First-principles data

Within PBEsol, with HSE06's band energies, ordered Ba0.5Ca0.5Br2 (space group P2/c) is found to have an ambipolar mobility μa of 2.1 cm2/V·s.
Within r2SCAN, AuDyIn2 (space group I4/mmm) is found to have a ΔEf of -0.66 eV per atom.
η-Fe3NNb3 was studied in r2SCAN, where its density ρ equals 8.16 g/cm^3, its signed distance to the hull of all other phases (positive above) equals -16 meV per atom, its cohesive energy Ec equals 5.92 eV per atom and its total density of states (TDOS) at EF equals 0.43 per eV per atom.
Within r2SCAN+U with the gap of HSE06, with independent particles, Fe4Ti2O9 (space group P1) is found to have a thin-film extinction coefficient (k) at λ = 248 nm of 1.00 and a film n at 248 nm of 2.56.
GaIrTi6 (space group Pm-3) was studied in LDA, where its density ρ equals 7.64 g/cm^3, its signed distance to the hull of all other phases (positive above) equals 6 meV per atom and its total density of states (TDOS) at EF equals 1.51 per eV per atom.
Within r2SCAN, ordered Mg0.75Cd0.25S (space group Pmn21) is found to have a ΔEf of -1.45 eV per atom.
CrO6PrTe (space group P-31c) was studied in r2SCAN+U, where its atomic volume equals 13.2 Å³ per atom.
When Ga6Hf3Mn2 (Pmmn) is measured, the volume is 16.38 Å³/atom (diffraction). Within r2SCAN, Ga6Hf3Mn2 (space group Pmmn) is found to have an atomic volume of 16.5 Å³ per atom.
Within r2SCAN, In2Se6Zn3 (space group R3) is found to have an atomic volume of 25.7 Å³ per atom.
a (100)-oriented Au2In4Pr surface (space group Pnma) was studied in r2SCAN, where its γ_surf equals 0.78 J/m^2.
NiSc2 (space group Fd-3m) was studied in r2SCAN+rVV10, where its intermediate-to-maximum principal plasma frequency ratio equals 1, its solar-weighted absorptance of a planar surface equals 45 %, its T_vis (daylight, 10 nm thick film) equals 21 %, its Q_LSP (−ε′/ε″) at 633 nm equals 0.00, its reflectivity R(λ = 633 nm) equals 50 % and its polarization contrast in reflectance at 633 nm equals 0 points.
Within r2SCAN, from the Fermi surface, Y2Si3 (space group Imm2) is found to have a direction-averaged plasma frequency of 2.48 eV.
a (331)-oriented OSe3Zn4 surface (space group P-43m) was studied in r2SCAN (remark: may be polar), where its γ_surf equals 0.48 J/m^2.
La3OSb2 (space group Pnma) was studied in Meep, on r2SCAN+rVV10, where its extinction ratio of the wire grid at 193 nm equals 20.9 dB and its transmittance of the wire-grid polariser at a wavelength of 193 nm equals 29 %.
Within r2SCAN+U, with HSE06's ε∞, Li2Cr(CO3)(PO4) (space group P21) is found to have a static dielectric constant of 6.5.
L10 MnGa (space group P4/mmm) was studied in r2SCAN+DMFT at 600 K with a fixed double counting, where its relative change in resistivity for a tenfold reduction in the assumed scattering rate equals 2 %, its S²σ (paramagnetic, DMFT, T = 600 K) equals 0.0 μW/(cm K²) and its DMFT electronic thermal conductivity κe at 600 K equals 8.14 W m-1 K-1.